Q: What does PBEsol give for BaPd2P2 (space group I4/mmm) (I4/mmm symmetry prior to optimization)?
A: The bulk modulus is 109 GPa.

Task: estimate the PBE result for InCd3 (space group Pm-3m).
Answer: bulk modulus 40 GPa

Q: What does MACE-MPA-0 (machine-learned potential) give for ZrNbN2 (space group P4/mmm)?
A: The bulk modulus is 292 GPa.

Q: What does r2SCAN+rVV10 give for ZnCl2 (space group R-3m)?
A: The bulk modulus is 28 GPa.
Experimentally, ZnCl2 (low-pressure phase) has a bulk modulus of 15.1 GPa.

Q: What does PET-OMAD-S (machine-learned potential) give for ordered In0.8Al0.2P (space group Cm)?
A: The bulk modulus is 68 GPa.

Q: What does MACE-MPA-0+D3(BJ) (machine-learned potential) give for ordered GaSe0.875S0.125 (space group Cm)?
A: The bulk modulus is 36 GPa.

Task: estimate the PET-OMat-S (machine-learned potential) result for Sr2HfZrO6 (space group P4/mmm) (at 6 GPa).
Answer: bulk modulus 183 GPa

Q: What does PET-MAD-S 1.6 (machine-learned potential) give for VTiGeSi3 (space group C2)?
A: The bulk modulus is 144 GPa.

Task: estimate the PBEsol result for rutile HfO2 (space group P42/mnm).
Answer: bulk modulus 229 GPa
Experimentally, HfO2 (PbCl2 type, Pnma) has a bulk modulus of 340 GPa.

Task: estimate the MACE-MPA-0 (machine-learned potential) result for La3Sn (space group Pm-3m).
Answer: bulk modulus 39 GPa

Q: What does PBEsol give for TaMo (space group Cmmm)?
A: The bulk modulus is 246 GPa.

Task: estimate the PET-OMat-S+D3(BJ) (machine-learned potential) result for YScInN3 (space group Cmcm).
Answer: bulk modulus 172 GPa

Task: estimate the PBE result for KLuS2 (space group R-3m).
Answer: bulk modulus 46 GPa

Task: estimate the LDA result for Hf (space group P6/mmm).
Answer: bulk modulus 124 GPa
In the lab, Hf (hcp (alpha), P63/mmc) shows a bulk modulus of 116.7 GPa (300 K, high-pressure XRD).

Q: What does SevenNet-0 (machine-learned potential) give for Mg5Cd2O7 (space group C2/m)?
A: The bulk modulus is 143 GPa.

Task: estimate the PET-MAD-S 1.6 (machine-learned potential) result for ordered Ta0.5Nb0.5N (space group P3m1).
Answer: bulk modulus 238 GPa